First-principles data

At the DFT-r2SCAN level, HgBeZn2S4 (space group R3m) (remark: doubtful: two programs disagree under PBEsol) shows a mean lattice thermal conductivity at 300 K of 2.644 W/(m K), a lattice thermal conductivity across the c axis at 300 K of 3.550 W/(m K), a lattice thermal conductivity along the c axis at 300 K of 0.833 W/(m K) and a mean lattice thermal conductivity at 300 K with a single isotope of each element of 2.730 W/(m K).
According to DFT-r2SCAN, CuAgZnGeS4 (space group I-4) (sheared by +3.38% between the [110] and [001] axes) (remark: without LO-TO splitting) has a highest zone-center phonon of 367 cm-1.
At the rVV10 level, boron bromide (space group P63/m) (at 3 gigapascals) shows a lowest optical phonon at the zone centre (negative if imaginary) of 48.92 cm⁻¹.
According to PET-MAD-S 1.6 (machine-learned potential), NiAs-type titanium(II) selenide (space group P63/mmc) ((11-20) biaxial strain, ε∥ = +2%, ε⊥ = 0) (remark: without LO-TO splitting) has a highest zone-center phonon of 273 cm-1.
At the DFT-PBEsol level, In2GaP3 (space group I-4m2) shows a volume of 23.5 Å³/atom.
At the DFT-HSE06 level, Be3CdZn3Se7 (space group R3m) (remark: doubtful: it includes the strain energy of another functional's geometry) shows a formation energy of -0.81 eV/atom.
At the DFT-PBEsol level, aluminium nitride (-1.6% (11-20) biaxial strain) shows a volume of 10.3 Å³/atom. Experimentally, unstrained AlN (P63mc) has a volume of 10.43 Å³/atom (diffraction).
At the DFT-HSE06 level, ilmenite-type LiNbO3 (space group R-3) (+2% biaxial strain in the (11-20) plane) shows a computed smallest direct gap of 5.543 eV, an energy relative to the unstrained cell of 3.875 meV/atom and a mean in-plane stress, positive in tension of 2.664 GPa. As measured, unstrained LiNbO3 (R3c) has a smallest direct gap of 3.9 eV (single crystal, 298 K, direct transition).
According to DFT-r2SCAN, LiNbO3-type magnesium metatitanate (space group R3c) (+1% (10-10) biaxial strain) has a lattice constant c of 13.88 Å, a density of 3.865 g/cm³, a mean distance to the nearest neighbour of 1.888 Å, a shortest distance from O to its first shell of neighbours of 1.844 Å, a longest distance from O to its first shell of neighbours of 2.174 Å and a strain normal to the (10-10) plane of -0.684 %. Experimentally, MgTiO3 (LiNbO3-type, R3c) has a = 5.077, c = 13.716 Å (quenched from 21 GPa and 1600 °C, measured at ambient pressure, powder X-ray diffraction). Experimentally, unstrained MgTiO3 (hexagonal, R-3) has a density of 3.91 g/cm³.
At the HISS+SOC level, BiTe2 (space group C2/m) shows a computed band gap of 0.21 eV.
At the DFT-r2SCAN level, Cs2K2BeBi2 (space group R3m) shows a formation energy of -0.40 eV/atom.
According to DFT-r2SCAN, InAl2N3 (space group P-3m1) (ε_[11-20] = +0.8%, uniaxial) has a volume of 9.7 Å³/atom.
At the DFT-PBEsol level, TaV2MoO6 (space group R3) (at 2.5 gigapascals) (remark: doubtful: it relaxed to a cell whose proportions differ from the given one's by over 8%) shows a lowest optical phonon at the zone centre (negative if imaginary) of 147.1 cm⁻¹.
At the WC level, Zr2AgAl (space group P4/mmm) shows a computed band gap of 0.00 eV.
According to DFT-HSE06, WVSi2 (space group P-6m2) has a density of states within about 0.2 eV of the Fermi level of 0.488 states/eV per atom and a mean Fermi velocity of 4.195 10⁵ m/s.
At the DFT-PBEsol level, GaBiO4 (space group Cmmm) (remark: without LO-TO splitting) shows a highest zone-center phonon of 677 cm-1.
At the DFT-r2SCAN level, ZrFe4Pd (space group F-43m) (remark: without LO-TO splitting) shows a highest zone-center phonon of 358 cm-1.
At the DFT-PBEsol level, RbCaSbCl6 (space group P312) shows a bulk modulus of 13 GPa.
At the DFT-r2SCAN level, sodium tribromide (space group P-1) shows a volume of 33.4 Å³/atom.
At the PET-OMat-S (machine-learned potential) level, ordered Mg0.5Cd0.5SnPAs (space group P1) (ε_[100] = -1.5%, uniaxial) shows a volume of 27.3 Å³/atom.
According to PBEsol+SOC, Ba2PtZnN (space group P4/mmm) has a density of states within about 0.2 eV of the Fermi level of 0.701 states/eV per atom.
At the PBEsol+D3(BJ) level, ordered Ca0.5Ba0.5Se (space group R-3m) shows a volume of 29.0 Å³/atom.
According to DFT-r2SCAN, MgCd3Zn2O6 (space group P3m1) has a lattice constant a of 3.395 Å, a lattice constant c of 16.77 Å, a density of 5.834 g/cm³ and a mean distance to the nearest neighbour of 2.031 Å.
According to DFT-r2SCAN, KLi5Bi2 (space group P3m1) has a hole mass (harmonic mean over directions) of 0.409 m_e.
According to BEEF-vdW, NbRh (space group P4/mmm) (remark: without LO-TO splitting) has a highest zone-center phonon of 214 cm-1.
At the DFT-r2SCAN level, Ac3LuO4Se2 (space group Cm) shows a mean electronic relative permittivity of 4.896 and a long-wavelength refractive index (mean over directions) of 2.213.
According to HISS+SOC, Ru2PtIn (space group I4/mmm) has a computed band gap of 0.00 eV.
According to optB88-vdW, ordered ZnGe0.5Si0.5Sb1.5P0.5 (space group P1) (remark: doubtful: the gap is so narrow that the bands may be inverted) has a hole mass (harmonic mean over directions) of 0.077 m_e.
At the DFT-r2SCAN level, B2NP (space group R3m) (remark: without LO-TO splitting) shows a highest zone-center phonon of 988 cm-1.
According to r2SCAN+D3(BJ), ordered PtTe1.5S0.5 (space group P-3m1) has a volume of 23.7 Å³/atom.
According to HSE03, Zn3PI3 (space group Pm) (-3.6% strain along [100], no Poisson relaxation) has a computed band gap of 2.84 eV.
According to DFT-r2SCAN, NaAlBiH (space group P63mc) has an electron effective mass of 0.08 m_e.